First-principles data

AM05 run on cubic Cs₂KMnF₆ finished: net magnetization = 0.4 Bohr magnetons per atom
PBE run on rhombohedral CrBr₃ finished: net magnetization = 0.8 Bohr magnetons per atom [measured: saturation moment per atom 0.75 μB (BiI3 type, saturation magnetization, easy axis c)]
r2SCAN+U run on Pb₂MnO₄ (P4̄2₁c, #114) (remark: in its own antiferromagnetic order) finished: net magnetization = 0.0 Bohr magnetons per atom
revPBE+D3 run on 6H-B phase of Ba₃NiSb₂O₉ (remark: in its own antiferromagnetic order) finished: net magnetization = 0.0 Bohr magnetons per atom
PBE run on Yb2CdS4 (Fd-3m) (remark: in its own antiferromagnetic order) finished: net magnetization = 0.0 Bohr magnetons per atom
HSEsol run on Heusler Pd₂HfGa finished: net magnetization = 0.0 Bohr magnetons per atom
r2SCAN run on 1T-VSe₂ finished: net magnetization = 0.4 Bohr magnetons per atom
LDA run on B2 RuAl (Pm3̄m, #221) finished: net magnetization = 0.0 Bohr magnetons per atom
BEEF-vdW run on tetragonal KO₂ finished: net magnetization = 0.3 Bohr magnetons per atom
revTPSS run on A15 V₃Si finished: net magnetization = 0.0 Bohr magnetons per atom
optB88-vdW run on W10O29 (P2/m) finished: net magnetization = 0.0 Bohr magnetons per atom
r2SCAN+D4 run on pyrite-type NiSe₂ (remark: in its own antiferromagnetic order) finished: net magnetization = 0.0 Bohr magnetons per atom
revTPSS run on C15 ZrV₂ (Fd3̄m, #227) finished: net magnetization = 0.0 Bohr magnetons per atom
BLYP run on dwornikite (NiSO₄·H₂O) (remark: in its own antiferromagnetic order) finished: net magnetization = 0.0 Bohr magnetons per atom
PBE0 run on perovskite RbCoF₃ (remark: in its own antiferromagnetic order) finished: net magnetization = 0.0 Bohr magnetons per atom
r2SCAN run on Ni finished: net magnetization = 0.8 Bohr magnetons per atom [measured: saturation moment per atom 0.6 μB (fcc)]
HSE06+D3 run on Heusler Ni₂VGa finished: net magnetization = 1.0 Bohr magnetons per atom
optB86b-vdW run on 1T-CrTe₂ (P3̄m1, #164) finished: net magnetization = 0.8 Bohr magnetons per atom [measured: saturation moment per atom 0.7 μB (magnetisation)]
BLYP run on AlB2-type MnB₂ (remark: in its own antiferromagnetic order) finished: net magnetization = 0.0 Bohr magnetons per atom [measured: saturation moment per atom 0.19 μB (per Mn atom, corrected for Mn3B4 impurity)]
PBE run on A15 Cr₃Ga finished: net magnetization = 0.0 Bohr magnetons per atom
HSEsol run on GdPd (Cmcm, #63) finished: net magnetization = 3.7 Bohr magnetons per atom
rev-vdW-DF2 run on tolbachite (CuCl₂) (remark: in its own antiferromagnetic order) finished: net magnetization = 0.0 Bohr magnetons per atom
rev-vdW-DF2 run on cubic Laves phase CePt₂ (remark: in its own antiferromagnetic order) finished: net magnetization = 0.0 Bohr magnetons per atom
vdW-DF3-opt2 run on rock-salt MnS (remark: in its own antiferromagnetic order) finished: net magnetization = 0.0 Bohr magnetons per atom
BLYP run on BaFeF₄ (Cmc2₁, #36) (remark: in its own antiferromagnetic order) finished: net magnetization = 0.0 Bohr magnetons per atom
rev-vdW-DF2 run on alpha-Co₂Si finished: net magnetization = 0.1 Bohr magnetons per atom
r2SCANh run on VOCl (Pmmn, #59) (remark: in its own antiferromagnetic order) finished: net magnetization = 0.0 Bohr magnetons per atom
OFR2 run on Cr₂₃C₆ (Fm3̄m, #225) finished: net magnetization = 0.0 Bohr magnetons per atom
BLYP run on scheelite-type EuWO₄ finished: net magnetization = 1.2 Bohr magnetons per atom
B3LYP run on L12 FePd₃ finished: net magnetization = 1.1 Bohr magnetons per atom [measured: saturation moment per atom 1.06 μB (Cu3Au type, 300 K)]
r2SCAN+rVV10 run on spinel LiTi2O4 (Fd-3m) finished: net magnetization = 0.1 Bohr magnetons per atom
RPBE run on cubic perovskite TlMnCl₃ (Pm3̄m, #221) (remark: in its own antiferromagnetic order) finished: net magnetization = 0.0 Bohr magnetons per atom